First-principles data

Co (space group Fm-3m), ferromagnetic by RPBE -> D(E) averaged from about 0.4 eV below to about 0.4 eV above EF 1.050 states/eV per atom, spin polarization near the Fermi level -67.53 %, largest atomic spin magnetic moment 1.637 μB [experiment: Co (cubic close-packed (fcc), nanocrystalline, Fm-3m): ordered moment 1.8 μB (film, 21.6 nm, for Co, 300 K, SQUID magnetometry)]
AgSrSH (space group P4/nmm) by LDA -> computed direct gap Eg,dir 1.114 eV